Computed values

formula, symmetry, case, lab value, theory, remark, result
La3CuSnSe7, P63, -, -, "strained cells' levels (r2SCAN, without spin-orbit coupling)", -, electrons' deformation potential 1.7 eV
CrTaO4, I41md, -, -, r2SCAN+U, -, net moment 0.00 μB per atom
Hf₄CoN₂, Cmcm, -, -, DFT (r2SCAN), -, bulk modulus 202 GPa
CdNi₂O₄, I4₁/amd, -, -, r2SCAN+U, -, bulk modulus 153 GPa
FeCo6Al5, Cmmm, -, -, DFT (r2SCAN), -, volume 11.4 Å³ per atom
ZnInGeAs₃(010) slab, Cm, -, -, DFT (r2SCAN), -, ionization potential 5.10 eV
strontium polonide, Fm-3m, -, density 6.3 g/cm³ (halite type), DFT (r2SCAN), -, density 6.12 g/cm³; energy above competing phases -371 meV/atom; cohesive energy 3.76 eV/atom
DyHCl2, P21/m, -, -, r2SCAN+rVV10, 4f moments left out, net moment 0.00 μB per atom
Sc₂MgGa₂, P4/mbm, -, -, DFT (r2SCAN), -, energy of formation -0.57 eV per atom
HfVB₄(11-24) slab, P6/mmm, -, -, DFT (r2SCAN), -, surface energy 2.65 J/m²
NiGeTeO₆, P312, temperature: 300, -, r2SCAN+U, without scattering by spins, lattice thermal conductivity in its best direction at 300 K by the Boltzmann equation in r2SCAN+U 16.20 W/(m K); mean lattice thermal conductivity with one isotope of each element at 300 K by the Boltzmann equation in r2SCAN+U 14.74 W/(m K); lattice thermal conductivity along a at 300 K by the Boltzmann equation in r2SCAN+U 16.20 W/(m K); lattice thermal conductivity along b at 300 K by the Boltzmann equation in r2SCAN+U 16.20 W/(m K); lattice thermal conductivity along c at 300 K by the Boltzmann equation in r2SCAN+U 10.82 W/(m K)
Hf3SiO8, I-42m, -, -, "at 1064 nm, r2SCAN carried to HSE06's gap by Miller's rule", -, largest d for like polarisations at 1064 nm 2.28 pm/V; powder's d at 1064 nm 1.67 pm/V; phase-matched d²/n³ at 1064 nm 0.25 pm²/V²
CuTaO₃, C2/m, -, "CuTaO3 (R-3c): band gap 2.23 eV (powder, diffuse reflectance)", r2SCANh, -, theoretical band gap 2.60 eV
Sr3Ni2O5, Immm, -, -, r2SCAN+U, -, volume 13.6 Å³ per atom
alpha-CdSO4, Pmn21, -, volume 12.12 Å³/atom (diffraction), r2SCAN+rVV10, -, volume 12.0 Å³ per atom
Zr₃Mn₄Ge₄, Immm, -, -, r2SCAN+DMFT at 600 K with a fixed double counting, -, "daylight transmittance of a metal's 10 nm film by DMFT 27 %; paramagnet's gap in DMFT's optics 0.0 eV; weight of the conductivity under 0.5 eV by DMFT, as a share of the bands' 77 %; absorption coefficient at 5000 nm by DMFT 20.6 per μm; reflectance at 5000 nm by DMFT 78 %; solar absorptance of a flat surface by DMFT 47.5 %"
Sr₂AlO₃F, P4/nmm, -, -, DFT (r2SCAN), -, volume 13.1 Å³ per atom
YNiSi₃, Cmmm, -, -, DFT (r2SCAN), -, density 4.74 g/cm³; energy above competing phases -12 meV/atom; cohesive energy 5.26 eV/atom; states at Fermi level 0.25 per eV per atom
MgZnS₂, Pna2₁, -, -, "HSEsol, of the electrons alone, at long wavelengths", -, birefringence 0.023; refractive index 2.100
BeHfTe, P4/nmm, -, -, DFT (r2SCAN), -, net moment 0.00 μB per atom
Zr₆AlC₄, Cmcm, -, -, DFT (r2SCAN), the magnetic order is undecided, net moment 0.03 μB per atom
CaHgO2, R-3m, -, -, r2SCAN0, -, theoretical least direct gap 5.25 eV; density 6.63 g/cm³; energy above competing phases -110 meV/atom
CuHgMn₂O₆, C2/m, -, -, r2SCANh, -, largest atomic moment 2.55 μB; magnetisation 0.00 T
In₃SbSe₆, C2/m, -, -, r2SCAN+rVV10, -, bulk modulus 27 GPa